Simulation summary

[HSE06] VNi4S4 (vanadium nickel sulfide) (I-42m, no. 121): density of states N(E) averaged over approximately E_F ± 0.2 eV = 0.592 states/eV per atom
[PBEsol] ZnVAlO4 (zinc vanadium aluminum oxide) (Imma, no. 74), moments aligned ferromagnetically: density of states N(E) averaged over approximately E_F ± 0.4 eV = 0.346 states/eV per atom, spin polarisation in the vicinity of the Fermi level = 98.29 %, largest local spin magnetic moment μ_spin = 1.801 μ_B
[PET-MAD-S 1.6 (machine-learned potential)] Pb4SSe2Te (Cccm, no. 66): B_0 = 46 GPa
[PBEsol] La6O6SeS2 (P-31m, no. 162), same cell size and shape as Yb6O6SeS2: isotropic shear modulus μ (Hill approximation) = 52.05 GPa, aggregate Young's modulus Y (VRH) = 146.8 GPa, elastic modulus C11 = 340.8 GPa, elastic modulus C12 = 269.6 GPa, elastic modulus C13 = 225.3 GPa
[vdW-DF-cx] F (I4/m), at 8 GPa: CBM effective mass = 2.04 m_0
[OFR2] K2Ag2TiS4 (C2): total magnetic moment per atom = 0.02 μB per atom
[PET-MAD-S 1.6 (machine-learned potential)] Ge6Se5Te (C2/m, no. 12), ε = +3% along [100], all other strain components zero: strain energy per atom = 4.507 meV/atom, longitudinal stress in uniaxial tension (+) or compression (−) = 1.911 GPa
[r2SCAN] CsVCl6 (cesium vanadium chloride) (F-43m, no. 216): ν_H = 0.342, isotropic aggregate V_P = 1.978 km/s, transverse acoustic velocity v_T in polycrystalline form = 0.970 km/s, elastic Debye temperature θ_D = 101.2 K
[LAK] Rh-Mn-Ga compound Rh2MnGa (Fm-3m, no. 225), same cell size and shape as Co2MnGa: total magnetic moment per atom = 1.05 μB per atom
[mBJ] double perovskite WNiSr2O6 (I4/m, no. 87), +2% uniaxial strain parallel to [001] (remark: doubtful): CBM effective mass = 1.93 m_0
[r2SCAN] SrTa2O6 (strontium tantalum oxide) (P-31m, no. 162), (10-10) plane strained biaxially by -1.2%: strain energy per atom = 2.443 meV/atom, ⟨σ_∥⟩ (tension positive) = -2.034 GPa
[MACE-MPA-0 (machine-learned potential)] Hf-Ta-V-Cr compound Hf2TaVCr8 (P-4m2, no. 115): ΔE_f = -0.07 eV atom⁻¹
[SevenNet-0 (machine-learned potential)] Co-Pt-Ni compound CoPt2Ni6 (C2/m, no. 12): V/N = 11.9 Å3/atom
[PET-OMat-S (machine-learned potential)] CaCoCu4O6 (calcium cobalt copper oxide) (Pmm2, no. 25): lowest zone-centre optic mode frequency (negative when imaginary) = 67.96 cm^-1
[r2SCAN+D3(BJ)] Al3Ga2B3P8 (P-6m2, no. 187): density of states N(E) averaged over approximately E_F ± 0.4 eV = 0.311 states/eV per atom
[PBEsol] Hf-Ir-Ga compound Hf6IrGa2 (P-62m, no. 189), at 8 GPa: density of states N(E) averaged over approximately E_F ± 0.2 eV = 0.945 states/eV per atom
[PBEsol] Sn4Zn4PNAs6 (P1, no. 1): V/N = 22.9 Å3/atom
[PBEsol+DMFT] FePO4 (I41/a, no. 88), at 6 GPa: theoretical band gap = 5.21 eV
[PET-OMat-S (machine-learned potential)] MgCoFe2B (magnesium cobalt iron boride) (P4/mmm, no. 123) (remark: without LO-TO splitting): maximum zone-center phonon frequency (no LO-TO splitting) = 688 cm^-1
[r2SCAN+D3(BJ)] PtV2S6 (platinum vanadium sulfide) (C2/m, no. 12), ε = +2% along [010], all other strain components zero: density of states N(E) averaged over approximately E_F ± 0.2 eV = 0.183 states/eV per atom, strain energy per atom = 3.806 meV/atom, longitudinal stress in uniaxial tension (+) or compression (−) = 3.340 GPa
[r2SCAN] A15-type V3Ge: lattice parameter along the a axis = 4.736 Å, density ρ = 7.048 g/cm^3, ⟨d_NN⟩ = 2.438 Å, minimum first-shell distance around Ge = 2.648 Å, maximum first-shell bond length around germanium = 2.648 Å; vs lab value: a = 4.785 Å (diffraction)
[MACE-MPA-0 (machine-learned potential)] Cd2Sn3S3Se2 (R-3m) (remark: without LO-TO splitting): maximum zone-center phonon frequency (no LO-TO splitting) = 206 cm^-1
[PBEsol] Y2Ga2Se (yttrium gallium selenide) (R-3m, no. 166): V/N = 21.5 Å3/atom
[r2SCAN] La5ScP6 (C2/m): ΔE_f = -1.75 eV atom⁻¹